We ran SevenNet-l3i5+D3(BJ) (machine-learned potential) on RbLiTaNbO<sub>6</sub> (R3m) and found that its ΔE<sub>f</sub> is -2.52 eV atom⁻¹.
Measurements on Ti2Pd (I4/mmm) find a volume of 16.00 Å³/atom (diffraction). When C11b Ti<sub>2</sub>Pd is calculated with rev-vdW-DF2, the average volume per atom is 15.8 Å3/atom.
We ran rev-vdW-DF2 on Pb<sub>2</sub>Sb<sub>2</sub>O<sub>5</sub> (P-3m1) and found that its ΔE<sub>f</sub> is -1.06 eV atom⁻¹.
When Co<sub>3</sub>ZnF<sub>8</sub> (P2/m) is calculated with HSE03, the largest local magnetic moment (spin contribution) is 2.799 Bohr magnetons.
We ran DFT (r2SCAN) on Na3SbO4 (P-43n) (+2% biaxial strain in the (111) plane, other dimensions held) and found that its mean nearest-neighbor separation is 2.072 Å, its minimum distance from Sb to its nearest neighbors is 1.895 Å and its distance from antimony to the furthest atom in its first coordination sphere is 1.897 Å.
We ran PET-OMat-S (machine-learned potential) on Cu<sub>4</sub>OsN<sub>4</sub> (P-43m) and found that its wavenumber of the lowest-lying optical phonon at the Brillouin zone centre (negative if imaginary) is -104.7 cm^-1.
When TaPtS<sub>4</sub> (C2/m) is calculated with rev-vdW-DF2, the average volume per atom is 19.6 Å3/atom.
When SnSi<sub>3</sub>O<sub>8</sub> (C2) is calculated with DFT-PBE, the wavenumber of the lowest-lying optical phonon at the Brillouin zone centre (negative if imaginary) is 69.00 cm^-1.
When Zr4CN3 (R-3m) (+0.75% biaxial strain in the (10-10) plane) is calculated with DFT-PBE, the DOS near E<sub>F</sub> (about ±0.2 eV) is 0.298 states/eV per atom.
We ran DFT-PBE on HfTiZr<sub>2</sub>O<sub>8</sub> (I-42m) and found that its conduction-band effective mass is 2.93 m_e.
When AgCu5Sn2 (Pm) (+1% biaxial strain in the (010) plane) is calculated with PET-MAD-S 1.6 (machine-learned potential), the ΔE vs. the undeformed cell is 1.285 meV/atom and the half-trace of the in-plane stress tensor (compression negative) is 1.293 GPa.
We ran rSCAN on Pb<sub>2</sub>SnTiO<sub>6</sub> (P4/mmm) (remark: doubtful: it includes the strain energy of another functional's geometry) and found that its ΔE<sub>f</sub> is -2.08 eV atom⁻¹.
We ran LDA (VWN) on hcp Y (P63/mmc) (-0.75% uniaxial strain along [11-20]) and found that its DOS near E<sub>F</sub> (about ±0.2 eV) is 2.029 states/eV per atom and its mean Fermi velocity ⟨v<sub>F</sub>⟩ is 2.514 10⁵ m/s.
We ran DFT-PBE on Cs<sub>2</sub>PbSnBr<sub>6</sub> (P4/mmm) (on the lattice of Cs2PbSnI6) and found that its mean nearest-neighbor separation is 3.398 Å and its mean Br-site bond distance (CN = 2) is 3.179 Å.
We ran DFT-PBEsol on Fe<sub>4</sub>STe<sub>3</sub> (Pmm2) (+1% biaxial strain in the (100) plane) (remark: doubtful) and found that its a-axis length is 3.568 Å, its lattice constant b is 7.302 Å, its c is 6.263 Å, its ρ is 6.494 g/cm3, its mean nearest-neighbor separation is 2.349 Å and its minimum distance from Te to its nearest neighbors is 2.484 Å.
We ran DFT-PBEsol on Mg<sub>2</sub>CdZnO<sub>4</sub> (P3m1) (+2% biaxial strain in the (11-20) plane) and found that its ΔE vs. the undeformed cell is 5.454 meV/atom and its half-trace of the in-plane stress tensor (compression negative) is 3.476 GPa.
We ran DFT-PBEsol on a free-standing 2D crystal of molybdenum diselenide (+1% uniaxial strain along a shortest lattice vector) and found that its electron affinity χ is 3.83 eV.
Experiment gives Li2O (Fm-3m) an optical gap of 6.6 eV (optical absorption). When lithium oxide (Pn-3m) is calculated with DFT (r2SCAN), the calculated E<sub>g</sub> is 3.30 eV.
Experimentally, Na2Te (Fm-3m) has a formation enthalpy of -343.2 kJ/mol, or -1.186 eV/atom. We ran DFT-PBE on sodium telluride (P6<sub>3</sub>/mmc) and found that its ΔE<sub>f</sub> is -0.86 eV atom⁻¹.
We ran DFT-PBEsol on L12 scandium trialuminide (Pm-3m) (at 4 GPa) and found that its average volume per atom is 16.3 Å3/atom.
When wurtzite boron arsenide is calculated with DFT (LDA), the elastic constant C<sub>33</sub> is 394.8 GPa and the elastic constant C<sub>44</sub> is 111.9 GPa.
We ran DFT-PBEsol on InAlSb<sub>2</sub> (P3m1) (-1.5% biaxial strain in the (0001) plane) and found that its hole conductivity effective mass (directional harmonic mean) is 0.094 m_e, its ΔE vs. the undeformed cell is 5.245 meV/atom and its half-trace of the in-plane stress tensor (compression negative) is -1.621 GPa.
When NbZr<sub>2</sub>O<sub>6</sub> (P-3m1) (+2.4% biaxial strain in the (0001) plane) is calculated with DFT (r2SCAN), the strain perpendicular to the (0001) plane is -2.999 %.
When trigonal VMoSSe3 (P3m1, trigonal) is calculated with DFT-PBE, the magnetization M is 0.16 Bohr magnetons per atom.